| formula | symmetry | system | theory | remark | result | experiment |
|---|---|---|---|---|---|---|
| tetragonal MgLi2GeS4 | I-42m, no. 121 | in the MgLi2SnS4 lattice | DFT-PBEsol | - | θD from elastic constants 331.8 K | - |
| Al2Ga2N3As | P3m1 | -2.4% uniaxial strain along [0001] | OFR2 | - | DOS within ~0.2 eV of EF 0.089 states/eV per atom; energy relative to the unstrained structure 5.616 meV atom⁻¹; σ (uniaxial, tension positive) -5.295 GPa | - |
| trigonal CoPtNiSi6 | P3m1, no. 156 | - | DFT-HSE06 | - | DOS within ~0.2 eV of EF 0.124 states/eV per atom | - |
| tetragonal NbSi3C2Ge2 | P-4m2, no. 115 | - | DFT-PBEsol | - | average volume per atom 14.5 Å^3/atom | - |
| tetragonal Zr4N2O5 | I4cm, no. 108 | -2% (110) biaxial strain | r²SCAN+rVV10 | - | average volume per atom 11.6 Å^3/atom | - |
| rhombohedral Zr2Ta3Cr | R-3m, no. 166 | under uniaxial strain of +1.2% in the [1-100] direction | PET-OMAD-S (machine-learned potential) | - | energy relative to the unstrained structure 0.771 meV atom⁻¹; σ (uniaxial, tension positive) 1.115 GPa | - |
| KLiAuAs | R3m | - | mBEEF | - | average volume per atom 25.0 Å^3/atom | - |
| tetragonal SrCaSn2O6 | P4/mmm, no. 123 | - | SCAN | - | calculated band-gap energy 2.30 eV | - |
| B2 UAs | - | - | PBEsol+SOC | - | DOS within ~0.2 eV of EF 2.491 states/eV per atom; largest single-site spin moment (m_max) 2.126 μB; maximum on-site orbital magnetic moment (absolute value) 1.777 μB | UAs (NaCl type, Fm-3m): ordered moment = 1.9 μB (for U, type I phase, 63-127 K) |
| triclinic CuV2O6 | P-1, no. 2 | under uniaxial strain of -1% in the [001] direction | HISS | doubtful | conduction-band effective mass 2.32 m_e | - |
| monoclinic Na2ScSbTe4 | P2/m, no. 10 | - | DFT-PBEsol | without LO-TO splitting | highest optical phonon frequency at Γ 218 cm^-1 | - |
| monoclinic C14H24N2NiO15P4 | C2/c, no. 15 | - | rVV10 | - | average volume per atom 9.4 Å^3/atom | volume = 9.56 Å³/atom (293 K, diffraction) |
| trigonal Ta3Si5C8 | P3m1, no. 156 | - | PET-OMat-S (machine-learned potential) | - | elastic tensor component C44 64.36 GPa; VRH Poisson's ratio 0.281; polycrystalline P-wave velocity 6.928 km/s; transverse wave speed cT in a polycrystalline solid 3.826 km/s; θD from elastic constants 555.3 K | - |
| Gd2Sn2O7 | C2/m | - | CHGNet 0.3.0 (machine-learned potential) | - | GH 23.29 GPa; VRH Young's modulus 64.56 GPa; VRH Poisson's ratio 0.386; polycrystalline P-wave velocity 4.617 km/s; transverse wave speed cT in a polycrystalline solid 1.988 km/s; θD from elastic constants 260.0 K | - |
| rutile-type NiF2 | - | - | mTASK | - | net magnetic moment μ 0.00 μ_B/atom | - |
| tetragonal LiZrPdIn | P4/nmm, no. 129 | - | DFT-PBEsol | - | DOS within ~0.2 eV of EF 0.431 states/eV per atom | - |
| Y3Tl | Pm-3m | +1.5% biaxial strain in the (111) plane | TPSS | - | average volume per atom 28.9 Å^3/atom | - |
| orthorhombic Zr2PdSi2 | Immm, no. 71 | - | DFT (LDA) | doubtful: it includes the strain energy of another functional's geometry | heat of formation -1.00 eV per atom | - |
| trigonal TaSn2Pt2Se10 | P-3m1, no. 164 | under uniaxial strain of +0.8% in the [1-100] direction | DFT (LDA) | - | DOS within ~0.4 eV of EF 0.238 states/eV per atom | - |
| orthorhombic CuAg | Pmma, no. 51 | in the AgAu lattice | rSCAN | doubtful | average electron speed at the Fermi level 10.58 10⁵ m/s | - |
| SrAlB2O6 | R-3 | at 2 GPa | DFT-r2SCAN | - | average volume per atom 10.6 Å^3/atom | - |
| BiAlCl6 | R-3 | - | MS2 | - | calculated band-gap energy 3.47 eV | - |
| trigonal Hf6NO | P-3, no. 147 | +2% (0001) biaxial strain | DFT-r2SCAN | - | cell length a 5.675 Å; lattice constant c 15.22 Å; calculated density 12.92 g/cm3; mean NN distance 2.246 Å; shortest N–neighbor distance in the first coordination shell 2.231 Å; d_max from N to its first coordination shell 2.253 Å | - |
| 1T-WSe2 | P-3m1, no. 164 | - | vdW-DF-C09 | - | heat of formation -0.28 eV per atom | WSe2 (P63/mmc): formation enthalpy = -190 kJ/mol (at 298 K) |
| monoclinic HfTiVTa2C5 | Pm, no. 6 | +1.6% (001) biaxial strain | DFT-HSE06 | - | calculated band-gap energy 0.00 eV | - |
| hexagonal NaAlO2 | P63/mmc, no. 194 | in the AgAlO2 lattice | WC | - | calculated minimum vertical band gap 1.895 eV | - |
| monoclinic Cd4MgSTe4 | Cm, no. 8 | - | DFT-PBEsol | - | harmonic mean of the directional hole effective masses 0.200 m_e | - |
| tetragonal HfZrO4 | I41/a, no. 88 | - | DFT-PBEsol | - | average volume per atom 10.9 Å^3/atom | - |
| monoclinic P4SO6 | P21/c, no. 14 | - | HSE06+D3(BJ) | - | conduction-band effective mass 1.36 m_e | - |
| trigonal RhPt6Ag3 | P3m1, no. 156 | - | HSE12 | doubtful | average volume per atom 15.6 Å^3/atom | - |
| trigonal VPt2S2Se4 | P3m1, no. 156 | ↑↓↑↓ spin stacking of (10-10) planes | HSE06+D3(BJ) | - | net magnetic moment μ 0.00 μ_B/atom | - |
| orthorhombic BaCu2Se2 | Pnma, no. 62 | +2.4% (001) biaxial strain, out-of-plane dimension fixed | MACE-MPA-0 (machine-learned potential) | - | energy relative to the unstrained structure 8.813 meV atom⁻¹; mean in-plane normal stress in the tension-positive convention 2.462 GPa | - |